First-principles data

- L12-ordered CrPt3: BLYP volume per atom 16 Å³ per atom [experiment: volume = 14.52 Å³/atom (diffraction)]
- GeLi2O3 in Cmc2_1, no. 36: DFT (r2SCAN) volume per atom 11 Å³ per atom [experiment: volume = 10.66 Å³/atom (diffraction)]
- Dy4GaSbS9 in Aea2: r2SCAN0 volume per atom 22 Å³ per atom [experiment: volume = 21.73 Å³/atom (293 K, diffraction)]
- beta-brass (CuZn): SCAN volume per atom 12 Å³ per atom [experiment: volume = 12.77 Å³/atom (diffraction)]
- post-perovskite CaO3Pt: vdW-DF2 volume per atom 12 Å³ per atom [experiment: volume = 11.40 Å³/atom (diffraction)]
- Ca3Cr2O12Si3 in Ia-3d, no. 230: hybrid DFT (HSE06) volume per atom 11 Å³ per atom [experiment: volume = 10.79 Å³/atom (diffraction)]
- L12 Fe3Pt in Pm-3m: revPBE volume per atom 13 Å³ per atom [experiment: volume = 14.49 Å³/atom (diffraction)]
- B2 AlPd: B3LYP volume per atom 15 Å³ per atom
- Ba3P4S16Tb2 in Pbcn, no. 60: DFT-PBEsol volume per atom 24 Å³ per atom [experiment: volume = 24.74 Å³/atom (293 K, diffraction)]
- antifluorite Be2C: r2SCAN0 volume per atom 7 Å³ per atom [experiment: volume = 6.77 Å³/atom (diffraction)]
- tetragonal O3PbTi: optB86b-vdW volume per atom 13 Å³ per atom [experiment: volume = 12.66 Å³/atom (90 K, diffraction)]
- CrO2Pd delafossite: r2SCAN+D3 volume per atom 11 Å³ per atom
- CrB-type YSi in Cmcm: PET-OMATPES (a learned potential that was trained on r2SCAN), at its own relaxed structure and not DFT's volume per atom 22 Å³ per atom
- rock-salt ZrC in Fm-3m: HSE06+D3 volume per atom 13 Å³ per atom [experiment: volume = 12.98 Å³/atom (298 K, diffraction)]
- 1T-VSe2 in P-3m1: hybrid DFT (HSE06) volume per atom 23 Å³ per atom
- Ce3Al intermetallic in P6_3/mmc, no. 194: AM05 volume per atom 25 Å³ per atom [experiment: volume = 29.27 Å³/atom (diffraction)]